First-principles data

According to r²SCAN, Ni3Ag2Cu2 (C2/m) (on the lattice of Pd3Ag2Cu2) has a calculated band gap E_g of 0.00 eV. At the rev-vdW-DF2 level, ZnPbGe4N2 (P-6m2) shows a calculated band gap E_g of 0.00 eV. According to HSE06, Sn3GeN2 (P6_3/mmc, no. 194) has a calculated band gap E_g of 0.00 eV. According to EV93, Ba5Se2I6 (C2/m, no. 12) has a calculated band gap E_g of 2.50 eV. At the r²SCAN+D3(BJ) level, molybdenum diselenide (MoSe2) (P-6m2, no. 187) (at 1 GPa) shows a calculated band gap E_g of 1.24 eV. Experimentally, MoSe2 (P-6m2) has an optical gap of 1.56 eV (film, 1 layer, micro-photoluminescence peak). At the HSE06 level, AlCr2LuO6 (R3, no. 146) shows a calculated band gap E_g of 4.26 eV. At the mTASK level, C32H34N2O2S2 (P-1, no. 2) (at 3 GPa) shows a calculated band gap E_g of 0.99 eV. According to GGA-PBEsol, iron digermanide (FeGe2) (I4/mcm, no. 140) (+4.5% shear strain between [110] and [001]) has a calculated band gap E_g of 0.00 eV. In the lab, unstrained FeGe2 (I4/mcm) shows a band gap of 0 eV (metallic, no gap). According to HSE06+D3(BJ), GeP (R-3m) (remark: doubtful) has a calculated band gap E_g of 0.21 eV. As measured, GeP (C2/m) has a band gap of 0.9 eV. According to HSE06, AgScCaTe3 (Cmcm, no. 63) (on the lattice of SrScAgTe3) has a calculated band gap E_g of 1.08 eV. According to MS1, carbon tetraiodide (CI4) (I-42m, no. 121) has a calculated band gap E_g of 1.34 eV. At the HSE06 level, AlAg2NaCl6 (R3, no. 146) shows a calculated band gap E_g of 4.41 eV. According to r²SCAN0, Cd3HgSeTe3 (P3m1) has a calculated band gap E_g of 1.65 eV. According to HSE06, TiNi2Si6 (P-3m1) (-1% biaxial strain in the (0001) plane) has a calculated band gap E_g of 0.00 eV. At the GGA-PBEsol level, 6H-SiC (P63mc) shows a calculated band gap E_g of 1.91 eV. Experiment gives it a band gap of 3.0 eV (6H, 298 K). According to r²SCAN50, 3R-molybdenum disulfide (+4.5% shear strain between [1-100] and [0001]) has a calculated band gap E_g of 3.62 eV. According to mBEEF, Hf4TaS9Te (P3m1) has a calculated band gap E_g of 0.00 eV. According to BLYP, Cu5Pt3 (P4mm, no. 99) (on the lattice of Ni3Cu5) has a calculated band gap E_g of 0.00 eV. According to HSEsol, Ni5S5O3 (Cm, no. 8) has a calculated band gap E_g of 0.00 eV. At the HSE12s level, CaCuAs (P-6m2) shows a calculated band gap E_g of 0.00 eV. According to DD-r²SCANH, SnCl3Br (Pmn2_1, no. 31) (at 0.5 GPa) has a calculated band gap E_g of 6.15 eV. According to r²SCAN, Ag (Im-3m) (+3.6% uniaxial strain along [001]) has a calculated band gap E_g of 0.00 eV. As measured, unstrained Ag (phase not stated) has a band gap of 0 eV (a metal, no gap). According to HSE06, CuZnGa2In2O8 (Pm, no. 6) (+1% uniaxial strain along [010]) has a calculated band gap E_g of 1.94 eV. At the HSE06 level, GeSb2Se2Te2 (R-3m, no. 166) shows a calculated band gap E_g of 0.00 eV. According to MS2, PbSi5Ge6 (P3m1, no. 156) has a calculated band gap E_g of 0.00 eV. According to LDA+U, FeLa2LiO6 (R-3, no. 148) (-0.75% uniaxial strain along [0001]) (remark: not the ground state) has a calculated band gap E_g of 1.08 eV. According to GGA-PBEsol, Sn2Ta (P6_222, no. 180) has a calculated band gap E_g of 0.00 eV. According to MS2, PdTi (P4/nmm, no. 129) (on the lattice of TiAu) has a calculated band gap E_g of 0.00 eV. According to mTASK, C14H4Se12 (P2_1, no. 4) (on the lattice of C14H4S12) has a calculated band gap E_g of 1.44 eV. At the HSE06 level, ZrHfMg2N4 (P2/m, no. 10) shows a calculated band gap E_g of 2.12 eV. According to GGA-PBEsol, GeSn8C (R3m) (at 1 GPa) has a calculated band gap E_g of 0.00 eV. According to HSE06, delta-Al3Pd2 (+3.38% shear strain between [0001] and [11-20]) has a calculated band gap E_g of 0.00 eV.